{"formula": "BiFeO3", "sg": "R-3c, No. 167", "xc": "vdW-DF2", "remark": "doubtful", "volume [Å³/atom]": 12.5, "measured": "BiFeO3 (R3c): volume 12.46 Å³/atom (298 K, diffraction)"}
{"formula": "Ca2LiNTe", "sg": "P4/mmm, No. 123", "xc": "HLE16", "hole mass (harmonic mean over directions) [m_e]": 0.541}
{"formula": "stannite Cu2SiTe4Zn", "case": "+1.5% axial strain along [110] at fixed cross-section", "xc": "PBEsol", "energy relative to the unstrained cell [meV/atom]": 1.772, "uniaxial stress, positive in tension [GPa]": 1.440}
{"formula": "CoFeNiPt", "sg": "Pmmm, No. 47", "xc": "WC", "density of states within about 0.4 eV of the Fermi level [states/eV per atom]": 0.865, "spin polarisation near the Fermi level [%]": -31.38, "largest spin moment on one atom [μB]": 2.852}